{"compound": "Pb3MgGeTe5", "space_group": "R3m", "method": "DFT-r2SCAN", "formation energy from the elements [eV per atom]": -0.48}
{"compound": "bismuthinite (Bi2S3)", "observed": "formation enthalpy = -34.2 kcal/mol (298 K)", "method": "r²SCAN+D3(BJ)", "formation energy from the elements [eV per atom]": -0.52}
{"compound": "Mg2PbHgTe4", "space_group": "P3m1", "method": "SevenNet-0+D3(BJ) (machine-learned potential)", "formation energy from the elements [eV per atom]": -0.48}
{"compound": "Pt4Pd3Al", "space_group": "I4/mmm", "method": "DFT-r2SCAN", "formation energy from the elements [eV per atom]": -0.39}
{"compound": "CoSn", "space_group": "P63/mmc", "observed": "CoSn (P6/mmm): formation enthalpy = -30.1 kJ/mol (298 K)", "method": "DFT-PBEsol", "formation energy from the elements [eV per atom]": -0.05}
{"compound": "Ti3WPt2", "space_group": "P4/mmm", "method": "DFT-HSE06", "remark": "doubtful: it includes the strain energy of another functional's geometry", "formation energy from the elements [eV per atom]": -0.70}
{"compound": "CaAg2SiS4", "space_group": "I-42m", "method": "DFT-r2SCAN", "formation energy from the elements [eV per atom]": -0.95}
{"compound": "AuPd2Sn", "space_group": "P3m1", "method": "PET-OMat-S (machine-learned potential)", "formation energy from the elements [eV per atom]": -0.03}
{"compound": "Ca4Co", "space_group": "Pm-3m", "method": "SCAN+rVV10", "formation energy from the elements [eV per atom]": 0.22}
{"compound": "Mg3Sb2O8", "space_group": "R-3m", "method": "RPA@r²SCAN", "formation energy from the elements [eV per atom]": -2.16}
{"compound": "Pd2AuIn2", "space_group": "P3m1", "method": "DFT (LDA)", "formation energy from the elements [eV per atom]": -0.38}
{"compound": "CaCd2Zn2S5", "space_group": "R3m", "method": "DFT-PBEsol", "formation energy from the elements [eV per atom]": -0.91}
{"compound": "TaMo4W", "space_group": "Amm2", "method": "PET-OMat-S (machine-learned potential)", "formation energy from the elements [eV per atom]": -0.09}
{"compound": "Cs2MgPbSeS3", "space_group": "Cm", "method": "DFT-HSE06", "formation energy from the elements [eV per atom]": -0.97}
{"compound": "ordered Sc0.5Ga0.5N", "space_group": "Amm2", "method": "DFT-PBEsol", "formation energy from the elements [eV per atom]": -1.06}
{"compound": "Cu2CdGeSe3Te", "space_group": "Cm", "method": "DFT-HSE06", "formation energy from the elements [eV per atom]": -0.42}
{"compound": "HfSn3S5Se3", "space_group": "R3m", "method": "optB88-vdW", "remark": "doubtful: it includes the strain energy of another functional's geometry", "formation energy from the elements [eV per atom]": -0.70}
{"compound": "Y2S3", "space_group": "C2/c", "observed": "Y2S3 (P21/m): formation enthalpy = -1180 kJ/mol (298 K)", "method": "DFT-r2SCAN", "formation energy from the elements [eV per atom]": -2.42}
{"compound": "LiRuF6", "space_group": "R-3", "method": "DFT-r2SCAN", "formation energy from the elements [eV per atom]": -2.34}
{"compound": "SrLaRh2N2", "space_group": "P-4m2", "method": "TPSS", "remark": "doubtful: it includes the strain energy of another functional's geometry", "formation energy from the elements [eV per atom]": -0.67}
{"compound": "TiTa2Si2C5", "space_group": "P3m1", "method": "RPA@r²SCAN", "formation energy from the elements [eV per atom]": -0.10}
{"compound": "Sr2PbO4", "space_group": "I4/mmm", "observed": "Sr2PbO4 (Pbam): formation enthalpy = -1565 kJ/mol (powder, 298.15 K, isoperibol solution calorimetry in 6M HCl)", "method": "DFT-r2SCAN", "formation energy from the elements [eV per atom]": -2.22}
{"compound": "La2Rh", "space_group": "R-3m", "method": "DFT-PBEsol", "formation energy from the elements [eV per atom]": -0.48}
{"compound": "LaPd2Ga", "space_group": "P63/mmc", "method": "DFT-PBEsol", "formation energy from the elements [eV per atom]": -0.83}